crystal & space group & system & method & remark & result & experiment \\
\hline
ZrHf2S2Se4 & P3m1 & antimony atom occupying a selenium lattice site (Sb_Se) (site 3 of 4), 1/16 substitution & DFT-PBE & - & computed E_LUMO − E_HOMO 0.000 eV & - \\
Pd2SrAs2 & I4/mmm & - & DFT-PBE & - & DOS within ~0.4 eV of EF 0.438 states/eV per atom & - \\
SiGeC2O8 & P1 & - & DFT-PBE & doubtful & harmonic mean of the directional hole effective masses 4.669 m_0 & - \\
CdI2-type hafnium(IV) sulfide & - & 2D slab, 4-layer slab & HSE06@PBE & - & ionisation energy 6.8 eV & - \\
InTe & Fm-3m & - & PBE+D3(BJ) & - & V/N 30 Å3/atom & volume = 29.22 Å³/atom (diffraction) \\
SnGe2Te3 & Cm & - & DFT-PBEsol & - & V/N 28 Å3/atom & - \\
Ru4GeSi3 & R3 & neutral germanium on the silicon site (Ge_Si), vs. pure elements, 32 atoms/cell & DFT-PBEsol & - & energy of formation 0.8 eV & - \\
TiAl2 & Cmmm & (010) surface, 12.1 Å film & PET-OMat-S (machine-learned potential) & - & specific surface energy 1.5 J/m^2 & - \\
TiSiC2 (11-20) surface & P3m1 & 6.4 Å thick & DFT-PBE & - & ionisation energy 4.3 eV & - \\
AgSe & - & thin film exposing the (110) face, about 10 Å thick, with tellurium in place of the outermost selenium & DFT-PBE & - & DOS within ~0.2 eV of EF 0.872 states/eV per atom & - \\
PbSnCs2I6 & Pmn21 & - & DFT-PBE & - & electron effective mass m* 0.58 m_0 & - \\
CuV2O6 (copper(II) metavanadate) & P-1 & (100) face, 10.4 Å thick & DFT-PBEsol & - & nearest-neighbor distance averaged over all atoms 1.714 Å; geometric slab thickness excluding atomic radii 9.061 Å; shortest interatomic distance 1.655 Å & - \\
GaBaLiP2 & I-4m2 & - & PBE+D3 & - & computed band gap 0.4 eV & - \\
ZnMgSSe (11-20) surface & P3m1 & 6.1 Å thick & HSE06@PBE & - & E_vac − E_CBM 3.2 eV & - \\
WMoSi4 (100) surface & Cmmm & 4.5 Å thick & DFT-r2SCAN & - & computed band gap 0.0 eV & - \\
K3As (tripotassium arsenide) & P63/mmc & - & DFT-PBEsol & - & length of lattice vector a 5.724 Å; unit-cell parameter c 10.14 Å & a = 5.78, c = 10.22 Å (D0_18) \\
ZnMg2O3 & P-3m1 & copper atom occupying a zinc lattice site (Cu_Zn), 1/4 substitution & DFT-PBE & - & net magnetic moment of the simulation cell (spin only) 1 μB; maximum spin magnetic moment on a single atom 0.621 μB & - \\
Bi2Sb2STe5 (010) surface & Cm & 8.5 Å thick & DFT-PBEsol & - & computed band gap 0.8 eV & - \\
CdSiSeTe2 & R3m & - & rev-vdW-DF2 & - & V/N 26 Å3/atom & - \\
rock-salt BaO & Fm-3m & - & DFT-r2SCAN & - & harmonic mean of the directional hole effective masses 1.056 m_0 & - \\
GeSi5N8 & I-4 & gallium atom occupying a silicon lattice site (Ga_Si) (site 2 of 2), 1/10 substitution & revTPSS & doubtful: it includes the strain energy of another functional's geometry & substitution energy E_sub 2.8 eV & - \\
SnSiO4 (100) surface & P-421m & 4.5 Å thick & PBEsol+D3(BJ) & - & computed band gap 2.4 eV & - \\
PdNi3Pt4Fe4 & P1 & - & DFT-PBE & - & mean separation ⟨d⟩ between palladium and its 12 closest neighbors 2.678 Å & - \\
CuGdAs2 (100) surface & P4/nmm & 7.9 Å thick & DFT-r2SCAN & - & maximum spin magnetic moment on a single atom 7.032 μB & - \\